GGA-PBEsol gives tetragonal intermetallic W5Al (P4/mmm, no. 123) (lattice fixed to that of Cr5Al) a mean density of states in a window of roughly ±0.2 eV centred on E_F of 0.606 states/eV per atom.
In the lab, unstrained BiVO4 (I41/amd) shows a highest zone-centre phonon of 858 cm⁻¹ (Raman). HSE06 hybrid DFT gives tetragonal zircon bismuth orthovanadate (I4_1/amd, no. 141) (ε_biax = +0.75% in the (001) plane) (remark: without LO-TO splitting) an ω_max(Γ) of 898 1/cm.
PBE0 gives trigonal molybdenum chloride (MoCl6) (P-31m, no. 162) (P = 1 GPa) a calculated band-gap energy of 2.57 eV.
DFT-LDA predicts that YScAg4 (C2/m) (+1.5% biaxial strain in the (010) plane) has a mean density of states in a window of roughly ±0.2 eV centred on E_F of 0.407 states/eV per atom, an E_strain of 3.118 meV per atom and an average of the two in-plane principal stresses (tension taken as positive) of 1.729 GPa.
HISS predicts that MnP-type nickel monosilicide (Pnma, no. 62) (+2.25% axial strain along [010] at fixed cross-section) has a mean density of states in a window of roughly ±0.2 eV centred on E_F of 0.165 states/eV per atom, an E_strain of 5.259 meV per atom and a uniaxial tensile stress (negative in compression) of 6.143 GPa.
GGA-PBEsol gives trigonal HgCd5Se2Te4 (P3m1, no. 156) an atomic volume of 32.2 Å³ per atom.
GGA-PBEsol gives tetragonal intermetallic TiAu4 (I4/m, no. 87) (+1.5% [100] uniaxial strain) an atomic volume of 16.6 Å³ per atom.
MACE-MPA-0 (machine-learned potential) predicts that tetragonal gadolinium silver oxide (GdAgO) (P4/nmm, no. 129) has an atomic volume of 19.4 Å³ per atom.
PBEsol+SOC gives tetragonal dysprosium iridium silicide (DyIrSi3) (I4mm, no. 107) a net magnetization of 0.90 μB per atom.
HSE06 hybrid DFT predicts that orthorhombic cesium barium bromide (CsBaBr3) (Pnma, no. 62) (lattice fixed to that of CsPbBr3) (remark: without LO-TO splitting) has an ω_max(Γ) of 159 1/cm.
WC gives rhombohedral barium carbonate (R3m, no. 160) (ε_biax = -1% in the (0001) plane) an E_strain of 0.935 meV per atom and an average of the two in-plane principal stresses (tension taken as positive) of -1.029 GPa.
HSE06 hybrid DFT gives In5Ge (Cmmm) (remark: doubtful: it relaxed to a cell whose proportions differ from the given one's by over 8%) a mean density of states in a window of roughly ±0.2 eV centred on E_F of 0.409 states/eV per atom.